Calculated properties

6H-CaAlSi (space group No. 194) was studied in r²SCAN, where its magnetization M equals 0.00 μB per atom. Within r²SCAN+rVV10, without spin-orbit coupling, averaged at 300 K, over all directions, Sr2Cu2CoO2S2 (space group No. 139) is found to have a ⟨mh*⟩ of 2.30 m_0. The (010) surface of Ni2V2O7 (space group P21/c) was studied in r²SCAN+U, where its E_ads(H2O) on a metal or metalloid ion equals -1.11 eV, its E_ads(CO) on a metal or metalloid ion equals -0.63 eV and its ΔΔE_ads(CO − H2O) at a metal/metalloid ion site equals 0.48 eV. A Li interstitial in alpha-gallium telluride was studied in r²SCAN+rVV10, against HSE06's band edges, where its donor ionization energy ΔED from the conduction band edge equals 0.07 eV, its acceptor charge transition level referenced to the VBM equals 1.61 eV and its depth ΔE of the deepest defect level from the closer of Ec and Ev equals 0.07 eV. Within r²SCAN, Zr2CTe (space group No. 160) is found to have a magnetization M of 0.00 μB per atom. Within r²SCAN, BaCa2Si3O9 (space group P-1) is found to have a volume of 13.3 Å^3/atom. Experiment gives it a volume of 13.27 Å³/atom (diffraction). LaRu2B2 (space group No. 70) was studied in r²SCAN, where its bulk modulus B0 equals 177 GPa. K2SnSe3 (space group No. 2) was studied in HSE, where its calculated Eg equals 2.60 eV. an AgPbBr3(11-20) slab (space group No. 161) was studied in r²SCAN+rVV10, where its surface formation energy equals 0.32 J/m2. Within r²SCAN, the (10-17) surface of Sc2SiTe (space group R-3m) is found to have a surface formation energy of 0.81 J/m2. The (10-1) surface of FeCoSi2 (space group P21) was studied in r²SCAN, where its surface formation energy equals 2.19 J/m2. Within HSE, MgTa2O6 (magnesium tantalate) (space group No. 136) (remark: without LO-TO splitting) is found to have a highest optical phonon frequency at Γ of 903 cm^-1. Within r²SCAN+rVV10, a CdInAsS(01-15) slab (space group No. 160) (remark: may be polar) is found to have a surface formation energy of 0.84 J/m2. Rb2Bi4Se7 (space group P21/m) was studied in r²SCAN+rVV10, where its bulk modulus B0 equals 32 GPa. Within r²SCAN, a neutral Al monovacancy in Ti2AlC MAX phase (space group No. 194) is found to have a ΔM_tot per vacancy of 0.00 Bohr magnetons. Within r²SCAN+rVV10, an AgMg2GaS4(102) slab (space group No. 121) is found to have a VBM depth below vacuum of 5.88 eV.